{"compound": "Hf3Ti3N4", "space_group": "R32", "system": "at 16 GPa", "method": "DFT (r2SCAN)", "volume [Å³ per atom]": 11.8}
{"compound": "MgGaCH", "space_group": "P4/mmm, no. 123", "method": "SevenNet-l3i5 (machine-learned potential)", "volume [Å³ per atom]": 10.6}
{"compound": "beta-stannous selenide", "space_group": "Cmcm, no. 63", "system": "+1.6% uniaxial deformation along [001]", "method": "rev-vdW-DF2", "volume [Å³ per atom]": 27.0, "measured": "unstrained SnSe (Fm-3m): volume = 27.27 Å³/atom (diffraction)"}
{"compound": "Sn3PO4F3", "space_group": "R3", "method": "MACE-MPA-0 (machine-learned potential)", "volume [Å³ per atom]": 18.7, "measured": "volume = 17.34 Å³/atom (diffraction)"}
{"compound": "MgCdSSe", "space_group": "Pmm2", "system": "+1% uniaxial strain along [010]", "method": "CHGNet 0.3.0 (machine-learned potential)", "volume [Å³ per atom]": 26.7}
{"compound": "MgZn5O6", "space_group": "Cm, no. 8", "system": "+0.8% (001) biaxial strain", "method": "rigid-ion Morse (force field)", "volume [Å³ per atom]": 11.7}
{"compound": "cubic CsPbBr3", "space_group": "Pm-3m", "method": "MACE-MPA-0 (machine-learned potential)", "volume [Å³ per atom]": 43.5, "measured": "volume = 40.45 Å³/atom (diffraction)"}
{"compound": "Ag2Cu3NiSn2", "space_group": "Pm", "system": "-2.4% biaxial strain in the (001) plane", "method": "DFT (PBE)", "volume [Å³ per atom]": 15.8}
{"compound": "AgCuAl2", "space_group": "P2/m, no. 10", "system": "+1.2% (001) biaxial strain", "method": "DFT (r2SCAN)", "volume [Å³ per atom]": 15.0}
{"compound": "orthorhombic strontium dihydride", "method": "PET-OMat-S+D3(BJ) (machine-learned potential)", "volume [Å³ per atom]": 14.4, "measured": "volume = 14.93 Å³/atom (293 K, diffraction)"}
{"compound": "Cr3Nb3C4", "space_group": "P-3m1, no. 164", "system": "at p = 5 GPa", "method": "DFT (PBEsol)", "remark": "doubtful", "volume [Å³ per atom]": 11.1}
{"compound": "CaSnZr2O6", "space_group": "Pmm2", "method": "DFT (PBE)", "volume [Å³ per atom]": 15.3}
{"compound": "germanium", "space_group": "Cmcm, no. 63", "method": "DFT (PBE)", "volume [Å³ per atom]": 25.8, "measured": "Ge (Fd-3m): volume = 22.63 Å³/atom (298 K, diffraction)"}
{"compound": "antifluorite dilithium telluride", "space_group": "Fm-3m, no. 225", "system": "+2.25% uniaxial deformation along [001]", "method": "PBEsol+D3(BJ)", "volume [Å³ per atom]": 21.5, "measured": "unstrained Li2Te (Fm-3m): volume = 22.93 Å³/atom (diffraction)"}
{"compound": "PbSn4Se5", "space_group": "I4/mmm, no. 139", "system": "-1.2% (001) biaxial strain", "method": "DFT (PBE)", "volume [Å³ per atom]": 28.0}
{"compound": "rock-salt TiN", "space_group": "Fm-3m", "method": "DFT (PBE)", "volume [Å³ per atom]": 9.6, "measured": "volume = 9.51 Å³/atom (diffraction)"}